Computed values

With DFT (PBEsol), we obtain for Pb3CdTe4 in R-3m, No. 166 an incompressibility of 48 GPa.

Calculations on Nb3CN2 in C2/m, No. 12 with DFT (PBE) yield an incompressibility of 297 GPa.

With DFT (r2SCAN), we obtain for CdHgS2 in P-4m2, No. 115 an incompressibility of 60 GPa.

Calculations on Na2Li2TeSe in R3m with DFT (PBEsol) yield an incompressibility of 26 GPa.

With MACE-MPA-0 (machine-learned potential), we obtain for O3-type NaCrS2 in R-3m an incompressibility of 65 GPa.

With PET-OMAD-S (machine-learned potential), we obtain for YSc2Al3N6 in P3m1, No. 156 an incompressibility of 211 GPa.

Calculations on NiCuAl in P3m1 with DFT (PBEsol) yield an incompressibility of 150 GPa.

With MACE-MPA-0 (machine-learned potential), we obtain for Bi2TiAlO6 in R3, No. 146 an incompressibility of 114 GPa.

With MACE-MPA-0 (machine-learned potential), we obtain for Sc2O2Te in I4/mmm, No. 139 an incompressibility of 83 GPa.

Calculations on HfNbN2 in P-6m2, No. 187 with MACE-MPA-0 (machine-learned potential) yield an incompressibility of 313 GPa.

With Stillinger-Weber (force field), we obtain for Zn4TeSe2S in P-42m, No. 111 an incompressibility of 76 GPa.

Calculations on Li2HfMoO6 in R3, No. 146 with PET-OMat-S (machine-learned potential) yield an incompressibility of 113 GPa.

With PET-OMat-S+D3(BJ) (machine-learned potential), we obtain for MgGeN2 in R-3m, No. 166 an incompressibility of 179 GPa.

With SevenNet-l3i5+D3(BJ) (machine-learned potential), we obtain for ScInN2 in P4/mmm, No. 123 an incompressibility of 189 GPa.

With PET-MAD-S 1.6+D3(BJ) (machine-learned potential), we obtain for ScLiF4 in R-3m, No. 166 an incompressibility of 72 GPa.

With SevenNet-l3i5 (machine-learned potential), we obtain for W3SnC in Pm-3m, No. 221 an incompressibility of 229 GPa.

With SevenNet-l3i5 (machine-learned potential), we obtain for YAuCu4 in F-43m an incompressibility of 122 GPa.

With SevenNet-0 (machine-learned potential), we obtain for ScAgF4 in R-3m, No. 166 an incompressibility of 73 GPa.

With DFT (PBEsol), we obtain for YHF2 in P4/mmm an incompressibility of 60 GPa.

With vdW-DF, we obtain for CuAu-type InGaAs2 an incompressibility of 46 GPa.

With PET-MAD-S 1.6 (machine-learned potential), we obtain for MgZrRuIn in P4mm, No. 99 an incompressibility of 83 GPa.

With MACE-MPA-0 (machine-learned potential), we obtain for La2Ag3Ni3Al4 in Amm2, No. 38 an incompressibility of 87 GPa.

Calculations on layered hexagonal ScN (input structure: wurtzite (B4)) with DFT (PBEsol) yield an incompressibility of 172 GPa. Experimentally, ScN (Fm-3m) has a bulk modulus of 221 GPa (powder, synchrotron XRD in a diamond anvil cell to 53.9 GPa).

Calculations on CdFeC2O6 in R-3, No. 148 with PET-OMat-S (machine-learned potential) yield an incompressibility of 95 GPa.